| Formula | Space group | Case | Functional | Result | experiment |
|---|---|---|---|---|---|
| Sn5HgSe6 | C2/m | - | DFT (r2SCAN) | length of lattice vector a 7.317 Å; unit-cell parameter b 12.64 Å; unit-cell parameter c 7.307 Å | - |
| Hf$_2$AgCu | P4mm | - | BLYP | density of states within about 0.2 eV of the Fermi energy 0.536 states/eV per atom; mean Fermi velocity ⟨v$_F$⟩ 4.836 10⁵ m/s | - |
| TiRuPtAl | P4mm | Sc replacing Ti, 1 in 8 | hybrid DFT (HSE06) | density of states within about 0.4 eV of the Fermi energy 0.257 states/eV per atom | - |
| Mg$_2$ZnO$_3$(010) surface | Cmmm | 12.7 Å film | DFT (PBEsol) | conduction band minimum below the vacuum level 2.93 eV | - |
| MnGe$_2$(101) surface | I4/mcm | 13.2 Å film | r2SCAN+rVV10 | magnetic moment 0.83 μB per atom | - |
| Ba$_2$AgSi | - | (11$\bar{2}$0)-cut slab, about 9 Å thick (on the ordered crystal's own axes) | DFT (PBEsol) | length of lattice vector a 7.908 Å; unit-cell parameter b 9.012 Å; mean nearest-neighbour (NN) spacing 2.882 Å; thickness t measured between outermost atomic centres 6.861 Å | - |
| PbFCl-type lanthanum sulfofluoride | - | - | hybrid DFT (HSE06) | calculated VBM–CBM gap 2.32 eV | optical gap = 2.8 eV (at an unstated temperature) |
| YbHg$_2$ | P6/mmm | La replacing Yb, 1 in 12 | DFT (PBEsol) | substitution energy -0.17 eV | - |
| TaV$_2$Fe$_3$ | P4/mmm | - | DFT (r2SCAN) | length of lattice vector a 2.810 Å; unit-cell parameter c 9.338 Å | - |
| InAu3Sn3 | R-3 | (10-11) surface, 13.1 Å film | DFT (LDA) | E$_{vac}$ − E$_F$ 4.48 eV | - |
| caesium tribromide (CsBr$_3$) | R$\bar{3}$m | (11$\bar{2}$0) surface, 6.4 Å film | HISS+SOC | calculated lowest direct band-gap energy E$_{dir}$ 3.818 eV | - |
| Cu2HfSSe2 | C2/m | - | DFT (r2SCAN) | conduction-band effective mass 0.92 m_0 | - |